[GGA-PBE] rock salt SrS: cell volume per atom = 27.8 Å^3/atom; vs experimental value: volume 27.14 Å³/atom (diffraction)
[MACE-MPA-0 (machine-learned potential)] TaVW2 [P4/mmm]: lowest zone-center optical phonon frequency (negative if imaginary) = 130.1 cm-1
[LDA] TiTc [Pm-3m]: electronic density of states near the Fermi level (within about 0.2 eV) = 0.790 states/eV per atom, average electron speed at the Fermi level = 6.303 10⁵ m/s, shear modulus (VRH average) = 87.18 GPa, E_Hill = 232.8 GPa, stiffness matrix element C11 = 405.1 GPa, stiffness matrix element C12 = 150.6 GPa
[PBE+D3(BJ)] LiI [Fm-3m]: cell volume per atom = 25.6 Å^3/atom; vs experimental value: volume 27.00 Å³/atom (diffraction)
[r²SCAN] NaN3 [R-3m]: cell volume per atom = 14.2 Å^3/atom
[GGA-PBEsol] Be2C [Fm-3m], -1.5% biaxial strain in the (001) plane: D_calc = 2.555 g/cm^3, mean NN distance = 1.851 Å, shortest Be nearest-neighbour distance = 1.851 Å, distance from Be to its farthest first-shell neighbor = 1.851 Å, out-of-plane strain ε⊥ for the (001) orientation = 0.109 %; vs experimental value: unstrained Be2C (Fm-3m): density 2.44 g/cm³ (ceramic, true specific gravity)
[GGA-PBE] ScAuGe [P63mc], at 10 GPa: cell volume per atom = 17.5 Å^3/atom; vs experimental value: ScAuGe (P63mc) at ambient pressure: volume 18.34 Å³/atom (diffraction)
[GGA-PBEsol] AgGa [P-6m2]: average electron speed at the Fermi level = 11.72 10⁵ m/s, orientationally averaged unscreened plasma frequency = 7.689 eV, in-plane Drude plasma frequency = 7.624 eV, c-axis unscreened plasma energy = 7.819 eV, product of resistivity and electron mean free path, averaged over directions = 10.43 10⁻¹⁶ Ω m², resistivity–mean free path product in the basal plane = 10.54 10⁻¹⁶ Ω m²
[LDA] gamma-MoC [P-6m2]: ΔEf = -0.24 eV atom⁻¹; vs experimental value: formation enthalpy -8.4 kJ/mol (simple hexagonal, 298 K)
[GGA-PBEsol] D022 TaGa3: stiffness matrix element C13 = 72.55 GPa, stiffness matrix element C33 = 264.3 GPa, stiffness matrix element C44 = 77.16 GPa, Poisson's ratio from the Hill-averaged bulk and shear moduli = 0.246, polycrystalline longitudinal sound velocity = 4.951 km s⁻¹, polycrystalline transverse sound velocity = 2.873 km s⁻¹
[r²SCAN+rVV10] ordered Sc0.5Al0.5N [P-4m2], biaxially strained by -2.4% in the (001) plane: strain energy = 9.372 meV per atom, mean in-plane stress σ∥ (positive = tensile) = -5.254 GPa
[GGA-PBE] TiMoZrC [P63mc]: calculated VBM–CBM gap = 0.00 eV
[GGA-PBEsol] ordered AlAs0.75Sb0.25 [P3m1]: effective mass of electrons = 0.14 m_e
[r²SCAN] ZrSiC2 [P3m1]: calculated VBM–CBM gap = 1.12 eV
[PET-OMAD-S (machine-learned potential)] ordered LiI0.75Br0.25 [Pm-3m] (remark: doubtful: the cell and its end members may not have kept one structure): ΔH_mix relative to LiBr (Fm-3m) and LiI (Fm-3m) = 18.28 meV per atom
[GGA-PBEsol] AlB2-type TiB2 [P6/mmm], -1.5% biaxial strain in the (0001) plane: lattice constant a = 2.972 Å, c = 3.208 Å, D_calc = 4.702 g/cm^3, mean NN distance = 1.927 Å, shortest B nearest-neighbour distance = 1.716 Å, distance from B to its farthest first-shell neighbor = 1.716 Å; vs experimental value: unstrained TiB2 (P6/mmm): a = 3.028, c = 3.228 Å, density 4.5 g/cm³ (pore-free)
[GGA-PBEsol] alpha-Sn, biaxially strained by +0.5% in the (001) plane: electronic density of states near the Fermi level (within about 0.2 eV) = 0.072 states/eV per atom, shear modulus (VRH average) = 21.73 GPa, E_Hill = 55.45 GPa, Poisson's ratio from the Hill-averaged bulk and shear moduli = 0.276, polycrystalline longitudinal sound velocity = 3.529 km s⁻¹, polycrystalline transverse sound velocity = 1.964 km s⁻¹; vs experimental value: unstrained Sn (I41/amd): Young's modulus 50 GPa, longitudinal speed of sound 3.32 km/s (293 K, isotropic solid), transverse speed of sound 1740 m/s, or 1.74 km/s; unstrained Sn (tetragonal, I41/amd): shear modulus 18 GPa (298 K), Poisson's ratio 0.33 (298 K)
[PET-OMat-S (machine-learned potential)] Hf2Li [I4/mmm] (remark: without LO-TO splitting): highest Γ-point phonon frequency = 359 cm-1
[GGA-PBEsol] L12 ScAl3 [Pm-3m]: electronic mean free path at room temperature = 22.21 nm
[GGA-PBEsol] ScInAlN3 [P3m1]: calculated lowest direct bandgap = 2.193 eV
[PET-OMAD-S (machine-learned potential)] L12 Pt3Zn [Pm-3m]: bulk elastic modulus = 214 GPa
[PET-MAD-S 1.6 (machine-learned potential)] TaTiMo2 [Fm-3m]: shear modulus (VRH average) = 47.33 GPa, E_Hill = 130.1 GPa, stiffness matrix element C11 = 251.9 GPa, stiffness matrix element C12 = 133.8 GPa, stiffness matrix element C44 = 40.81 GPa, Poisson's ratio from the Hill-averaged bulk and shear moduli = 0.375
[GGA-PBE] 2H-AlN, +1% [11-20] uniaxial strain: cell volume per atom = 10.7 Å^3/atom; vs experimental value: unstrained AlN (P63mc): volume 10.43 Å³/atom (diffraction)
[GGA-PBEsol] Ru2GeHf [P4/mmm]: average electron speed at the Fermi level = 2.683 10⁵ m/s, shear modulus (VRH average) = 76.93 GPa, E_Hill = 207.2 GPa, stiffness matrix element C11 = 348.8 GPa, stiffness matrix element C12 = 180.3 GPa, stiffness matrix element C13 = 141.9 GPa